DFT results

With B3LYP, we obtain for Cu2CoSnS4 (space group I-42m) a computed bandgap of 1.83 eV.

Calculations on Ag8SnSe6 (space group Pmn2_1) with SCAN (remark: it relaxed far from the starting structure) yield a computed bandgap of 0.29 eV. When Ag8SnSe6 (Pmn21) is measured, the band gap is 0.83 eV (optical absorption edge).

Calculations on ZrGeO4 (space group I41/a) with r²SCANh yield a computed bandgap of 5.59 eV.

With B3LYP, we obtain for beryllium aluminum oxide (space group Pnma) a computed bandgap of 8.64 eV. Measurements on it find a band gap of 9.0 eV (single crystal, 300 K, estimate from VUV reflection and luminescence excitation spectra).

Calculations on dicalcium cuprate (space group Immm) with revPBE yield a computed bandgap of 0.33 eV. In experiments on Ca2CuO3 (Immm), the band gap is 1.7 eV (electron spectroscopy).

With r²SCAN0, we obtain for Ruddlesden-Popper Ba3Zr2S7 (space group P4_2/mnm) (based on the r²SCAN-rVV10 crystal structure) a computed bandgap of 2.48 eV. Experiment gives it a band gap of 1.28 eV (single crystal, 295 K, photoluminescence peak).

Calculations on scheelite-type calcium molybdenum oxide with optB86b-vdW yield a computed bandgap of 3.33 eV. As measured, it has a band gap of 3.79 eV (tetragonal scheelite, powder, UV-vis diffuse reflectance).

Calculations on cubic gallium(III) arsenide with AM05 yield a computed bandgap of 0.45 eV. Measurements on GaAs (F-43m) find a band gap of 1.42 eV (sphalerite, 298 K).

Calculations on Rb3Sb2Br9 (space group P-3m1) with PBE+D3 yield a computed bandgap of 1.79 eV. In the lab, it shows an optical gap of 2.48 eV (at an unstated temperature).

Calculations on lacunar spinel GaV4Se8 (space group F-43m) with vdW-DF2 yield a computed bandgap of 0.00 eV. Experiment gives it a band gap of 0.17 eV (cubic lacunar spinel, single crystal, 300 K, infrared reflectivity).

With HSE06+D3, we obtain for bismuth zinc oxyborate (space group Pba2) a computed bandgap of 3.71 eV. When Bi2ZnB2O7 (phase not stated) is measured, the band gap is 3.03 eV.

With TASK, we obtain for Ruddlesden-Popper distrontium titanate (space group I4/mmm) (geometry optimized with r2SCAN) a computed bandgap of 2.82 eV. As measured, it has an optical gap of 3.46 eV (from a Tauc plot for an indirect gap, at an unstated temperature, by diffuse reflectance, on a powder).